DFT results

## InGa3Te4 (P3m1), +1.5% uniaxial strain along [1-100], other dimensions held
TASK results
calculated VBM–CBM gap: 0.88 eV

## B-Ta2O5 (C2/c)
HSE06@PBE results
calculated VBM–CBM gap: 4.88 eV
lab value: Ta2O5 (Amm2): band gap = 4.0 eV (powder, diffuse reflectance)